{"formula": "CuTiN₂", "sg": "Pnma, No. 62", "xc": "SG4", "remark": "doubtful: it includes the strain energy of another functional's geometry", "formation energy [eV per atom]": -0.59}
{"formula": "Pd₂In₃Bi", "sg": "Fmm2, No. 42", "xc": "r2SCAN", "bulk modulus [GPa]": 86}
{"formula": "Ti₈PdAuZn₂", "sg": "I4/mmm, No. 139", "xc": "PET-OMAD-S (machine-learned potential)", "remark": "without LO-TO splitting", "highest zone-center phonon [cm⁻¹]": 290}
{"formula": "C₇H₅F₂NO", "sg": "P2₁, No. 4", "xc": "r2SCAN+D3(BJ)-ATM", "volume [Å³ per atom]": 9.9, "experiment": "volume = 10.34 Å³/atom (123 K, diffraction)"}
{"formula": "NbRu2Ni", "sg": "P4/mmm", "case": "-3.6% biaxial strain in the (100) plane, other dimensions held", "xc": "r2SCAN", "density of states within about 0.2 eV of the Fermi level [states/eV per atom]": 0.722, "mean Fermi velocity [10⁵ m/s]": 4.807, "energy relative to the unstrained cell [meV/atom]": 77.14, "mean in-plane stress, positive in tension [GPa]": -26.81}
{"formula": "Hf4InC2Bi", "sg": "P-6m2", "case": "on the lattice of Hf4InC2Sb", "xc": "r2SCAN", "reflectance at 589 nm [%]": 48.98, "refractive index at 589 nm": 2.642, "extinction coefficient at 589 nm": 2.729, "refractive index at 193 nm": 1.714, "extinction coefficient at 193 nm": 2.219}
{"formula": "CaPdAl6", "sg": "P4/mmm", "xc": "AM05", "formation energy [eV per atom]": -0.33}
{"formula": "Cs2UO2I4", "sg": "C2/m", "xc": "PBEsol", "remark": "doubtful", "mean distance to the nearest neighbour [Å]": 2.722, "β of the conventional cell [°]": 103.7}
{"formula": "W₂GeSn₃", "sg": "Cm, No. 8", "xc": "r2SCAN", "volume [Å³ per atom]": 18.4}
{"formula": "Pb2In2S3Po2", "sg": "P-3m1", "case": "+2.4% biaxial strain in the (0001) plane", "xc": "rVV10", "density of states within about 0.2 eV of the Fermi level [states/eV per atom]": 0.136}
{"formula": "MoO₃", "sg": "Cmcm, No. 63", "case": "-2% uniaxial strain along [100]", "xc": "rev-vdW-DF2", "energy relative to the unstrained cell [meV/atom]": 6.944, "uniaxial stress, positive in tension [GPa]": -8.141}
{"formula": "Lu₆Zn₄CdSi", "sg": "Cmmm, No. 65", "case": "on the lattice of Sc6Zn4CdSi", "xc": "r2SCAN", "elastic Debye temperature [K]": 280.1}
{"formula": "Mn₂FeRh₂CoAl₂", "sg": "P4̄m2, No. 115", "xc": "r2SCAN", "density of states within about 0.2 eV of the Fermi level [states/eV per atom]": 0.394, "spin polarisation near the Fermi level [%]": -1.45, "largest spin moment on one atom [μB]": 3.585}
{"formula": "TiCr₂Pd₉", "sg": "P4/mmm, No. 123", "xc": "PBEsol", "transverse speed of sound in a polycrystal [km/s]": 2.785, "elastic Debye temperature [K]": 382.4}
{"formula": "Ga₂AlAs₂Sb", "sg": "P3m1, No. 156", "xc": "r2SCAN", "bulk modulus [GPa]": 64}
{"formula": "Lu", "sg": "P63/mmc", "xc": "HSE06", "lowest optical phonon at the zone centre (negative if imaginary) [cm⁻¹]": 64.77}